DFT results

## CsInC2S6 [R-3]
GGA-PBEsol results
remark: doubtful
electron effective mass: 0.69 m0

## tetragonal Ta2Co [No. 140], -3% biaxial strain in the (001) plane
HSE06 results
lowest zone-center optical phonon frequency (negative if imaginary): 109.5 1/cm

## tetragonal ScPSe [No. 139]
SOGGA11 results
incompressibility: 102 GPa

## cubic La3GaO [No. 221]
r²SCAN results
formation energy from the elements: -1.55 eV per atom

## hexagonal dipotassium diselenide [No. 194], on the lattice of KTe
r²SCAN results
lowest zone-center optical phonon frequency (negative if imaginary): 22.57 1/cm

## InSb3SeTe5 [Pm]
HSE06+D3(BJ) results
remark: doubtful: the gap is so narrow that the bands may be crossed or inverted
theoretical direct band gap: 0.633 eV

## Ag2ZnGeSe4 [I-42m]
rev-vdW-DF2 results
average volume per atom: 25.6 A^3/atom

## Al4N2PSb [Pm], +1.5% uniaxial strain along [001], other dimensions held
GGA-PBEsol results
average nearest-neighbor distance ⟨d_NN⟩: 2.072 Å
shortest Sb–X distance (X in the first shell): 2.591 Å
maximum distance from Sb to its first-shell neighbors: 2.650 Å

## tetragonal zinc molybdenum oxide [No. 88], at 4 GPa
r²SCAN results
average volume per atom: 10.7 A^3/atom
experimental value: ZnMoO4 (P-1) at ambient pressure: volume = 14.27 Å³/atom (diffraction)

## Sc2WB6 [P6/mmm]
OFR2 results
average volume per atom: 9.3 A^3/atom

## rhombohedral Ti3Al2 [No. 166]
GGA-PBEsol results
average volume per atom: 16.1 A^3/atom

## orthorhombic Mg2SnGeN4 [No. 31]
TASK results
theoretical direct band gap: 2.637 eV

## monoclinic InGaBAlP4 [No. 6], -3.6% uniaxial strain along [001]
HSE06 results
lowest zone-center optical phonon frequency (negative if imaginary): 68.45 1/cm

## rhombohedral CdZnSSe [No. 160]
MACE-MPA-0 (machine-learned potential) results
remark: without LO-TO splitting
ω_max(Γ): 302 1/cm

## trigonal CsLiZnO2 [No. 156]
GGA-PBEsol results
ε(0): 13.2

## orthorhombic Pd3Ag [No. 65]
HSE06 results
N(E) within ~0.2 eV of E_F: 0.788 states/eV per atom
average band velocity magnitude at E_F: 4.228 10⁵ m/s